HSE06 predicts that the (010) surface of Sn3Ge2Si (space group Cm) (8.6 Å film, hydrogen-capped) has a computed direct gap E_g,dir of 1.936 eV.

TASK gives rhombohedral ordered MgSe0.5Te0.5(11-20) surface (space group R-3m, No. 166) (10.0 Å thick film) a computed direct gap E_g,dir of 2.354 eV.

rVV10 gives a sheet of monoclinic ordered MoS0.5Se0.5Te (space group Cm, No. 8) (N = 4 layers) a computed direct gap E_g,dir of 0.708 eV.

r²SCAN gives RbHgBiBr6 (space group P312) a computed direct gap E_g,dir of 2.898 eV.

TASK gives a (100)-oriented surface of tetragonal yttrium silver selenide (YAgSe2) (space group P-42_1m, No. 113) (13.2 Å thick film) a computed direct gap E_g,dir of 2.318 eV.

r²SCAN gives a (001)-oriented surface of orthorhombic magnesium nickel oxide (MgNiO3) (space group Pnma, No. 62) (7.3 Å thick film) (remark: doubtful: the gap is so narrow that the bands may be crossed or inverted) a computed direct gap E_g,dir of 0.233 eV.

HSE06 gives a (110)-oriented surface of cubic lithium magnesium nitride (LiMgN) (space group F-43m, No. 216) (3.5 Å thick film) a computed direct gap E_g,dir of 2.028 eV. When bulk LiMgN (alloy, Fm-3m) is measured, the band gap is 3.3 eV.

r²SCAN predicts that a (010)-oriented surface of monoclinic magnesium beryllium cadmium telluride (MgBeCd2Te4) (space group Cm, No. 8) (6.6 Å thick film) has a computed direct gap E_g,dir of 2.281 eV.